Calculated properties

Zr3Sb [Pm-3m]; PBEsol; enthalpy of formation: -0.47 eV/atom
4H-tin(IV) sulfide [P63mc], under +1.12% shear between [1-100] and [0001]; LDA; calculated Eg: 1.04 eV [experiment: unstrained SnS2 (4-layer polytype, P63mc): band gap = 2.22 eV (optical absorption)]
In4Ga2As3Sb3 [P3m1], -0.5% uniaxial strain along [1-100]; HISS; E(ε) − E(0): -0.066 meV atom⁻¹; σ_uniaxial (tensile > 0): -0.226 GPa
Zr2Mg [I4/mmm]; r2SCAN; average volume per atom: 23.3 Å^3/atom
CdAlSbSe [R3m], -1% biaxial strain in the (0001) plane; MS2; E(ε) − E(0): 1.955 meV atom⁻¹; average in-plane stress (tensile positive): -1.076 GPa
AgZnInSe3 [P1]; r2SCAN; maximum phonon frequency at Γ (simulation cell): 229.3 cm^-1
Rh3Pt [Cmmm]; rev-vdW-DF2; enthalpy of formation: -0.01 eV/atom
SrCaPt2Ga [Imm2], (010) biaxial strain, ε = -1.5%; r2SCAN; distance from Ca to its farthest first-shell neighbor: 3.699 Å; strain perpendicular to the (010) plane: 1.034 %
PdCuIn4 [I422]; SCAN+rVV10 (remark: doubtful); density of states within about 0.2 eV of the Fermi energy: 0.357 states/eV per atom
TiNiPt5 [P4/mmm]; PET-OMat-S (machine-learned potential); lowest zone-center optical phonon frequency (negative if imaginary): 68.41 cm^-1
GaAl4BAs6 [Cm]; GFN1-xTB (tight binding); bulk modulus B: 73 GPa
MgZn4Te2Se3 [P1]; PBEsol; enthalpy of formation: -0.64 eV/atom